| Crystal | Symmetry | System | observed | Method | Remark | Result |
|---|---|---|---|---|---|---|
| Ag2HgPbS2Te2 | C2 | +1% uniaxial strain along [010] | - | r2SCAN | - | density of electronic states g(E) within roughly 0.2 eV on either side of the Fermi level 0.168 states/eV per atom; E(ε) − E(0) 0.161 meV per atom; σ_uniaxial (tensile > 0) 0.181 GPa |
| diamond-cubic Ge | Fd-3m | - | - | WC | - | density of electronic states g(E) within roughly 0.2 eV on either side of the Fermi level 0.022 states/eV per atom |
| NiCoCr₄B₄ | Pmmm | under biaxial strain of +2% in the (100) plane | - | r2SCAN | - | density of electronic states g(E) within roughly 0.2 eV on either side of the Fermi level 0.662 states/eV per atom; E(ε) − E(0) 9.878 meV per atom; mean in-plane stress (negative in compression) 8.893 GPa |
| MnSe | P-3m1 | - | - | rev-vdW-DF2+SOC | not the ground state | density of electronic states g(E) within roughly 0.2 eV on either side of the Fermi level 0.809 states/eV per atom; largest atomic spin magnetic moment 2.320 μ_B; largest orbital moment magnitude on any atom 0.025 μ_B |
| WCrO₃ | R-3c | - | - | SCAN | - | density of electronic states g(E) within roughly 0.2 eV on either side of the Fermi level 0.589 states/eV per atom; spin polarization near EF 17.28 %; largest atomic spin magnetic moment 4.074 μ_B |
| CoRuVSi₃ | Pmm2 | - | - | M11-L | - | density of electronic states g(E) within roughly 0.2 eV on either side of the Fermi level 0.524 states/eV per atom |
| ZnAuCu₃ | C2/c | - | - | HSE06 | - | density of electronic states g(E) within roughly 0.2 eV on either side of the Fermi level 0.240 states/eV per atom |
| NbTi₂Sb | Ama2 | under biaxial strain of -0.75% in the (001) plane | - | OFR2 | - | density of electronic states g(E) within roughly 0.2 eV on either side of the Fermi level 1.343 states/eV per atom |
| Heusler AlCo₂Nb | - | -1.5% [001] uniaxial strain | unstrained AlCo2Nb (Fm-3m): ordered moment 0.67 μB (for Co) | PBEsol | - | density of electronic states g(E) within roughly 0.2 eV on either side of the Fermi level 0.414 states/eV per atom; average vF 2.808 10⁵ m/s; spin polarization near EF 33.31 %; largest atomic spin magnetic moment 1.023 μ_B; E(ε) − E(0) 1.918 meV per atom; σ_uniaxial (tensile > 0) -3.100 GPa |
| TiGe | P4/mmm | - | - | SG4 | - | density of electronic states g(E) within roughly 0.2 eV on either side of the Fermi level 0.591 states/eV per atom; average vF 4.292 10⁵ m/s |
| BaIrGa6 | P4/mmm | - | - | r2SCAN | - | density of electronic states g(E) within roughly 0.2 eV on either side of the Fermi level 0.353 states/eV per atom |
| CuV₂ | P-3m1 | - | - | r2SCAN | - | density of electronic states g(E) within roughly 0.2 eV on either side of the Fermi level 1.185 states/eV per atom |
| Pt₆TiY | P4/mmm | +1.12% shear, axes [110] and [001] | - | v2-sregTM | - | density of electronic states g(E) within roughly 0.2 eV on either side of the Fermi level 0.475 states/eV per atom |
| CuFe₂Zr₂ | C2/c | - | - | r2SCAN | - | density of electronic states g(E) within roughly 0.2 eV on either side of the Fermi level 0.953 states/eV per atom |
| PuSe2 | P4/nmm | +1.5% biaxial strain in the (001) plane | - | HSE06 | - | density of electronic states g(E) within roughly 0.2 eV on either side of the Fermi level 0.160 states/eV per atom; spin polarization near EF 17.43 %; largest atomic spin magnetic moment 4.773 μ_B |
| InRu₂Pa | Fm-3m | under biaxial strain of +1.6% in the (001) plane | - | PBEsol | doubtful: the average over energy may be far from the value at the Fermi level itself, and can even change the other way | density of electronic states g(E) within roughly 0.2 eV on either side of the Fermi level 0.853 states/eV per atom; average vF 1.721 10⁵ m/s |
| AlPt₅ | P4/mmm | - | - | rev-vdW-DF2 | - | density of electronic states g(E) within roughly 0.2 eV on either side of the Fermi level 1.125 states/eV per atom |
| Ga₂IrSc₅ | I4/mmm | in the Ti₅IrGa₂ lattice | - | PBEsol | - | density of electronic states g(E) within roughly 0.2 eV on either side of the Fermi level 0.981 states/eV per atom; shear modulus (VRH average) 31.89 GPa; isotropic Young's modulus in the Voigt–Reuss–Hill (VRH) scheme 89.70 GPa; stiffness matrix element C11 314.6 GPa; stiffness matrix element C12 100.1 GPa; stiffness matrix element C13 183.9 GPa |
| PtIrBa₂Se₆ | Fm-3m | - | - | LDA | doubtful | density of electronic states g(E) within roughly 0.2 eV on either side of the Fermi level 1.128 states/eV per atom |
| AgPdSr₂ | P2₁/m | - | - | r2SCAN | - | density of electronic states g(E) within roughly 0.2 eV on either side of the Fermi level 0.466 states/eV per atom |
| Ni₂YB₂ | Fddd | - | - | PBEsol | - | density of electronic states g(E) within roughly 0.2 eV on either side of the Fermi level 0.543 states/eV per atom |
| Zn3SnO | Pm-3m | - | - | optB88-vdW | - | density of electronic states g(E) within roughly 0.2 eV on either side of the Fermi level 0.413 states/eV per atom |
| Ru8Al | I4/mmm | - | - | r²SCAN-L | - | density of electronic states g(E) within roughly 0.2 eV on either side of the Fermi level 1.541 states/eV per atom |
| HgLiKAs | R3m | - | - | r2SCAN | - | density of electronic states g(E) within roughly 0.2 eV on either side of the Fermi level 0.620 states/eV per atom; average vF 2.970 10⁵ m/s |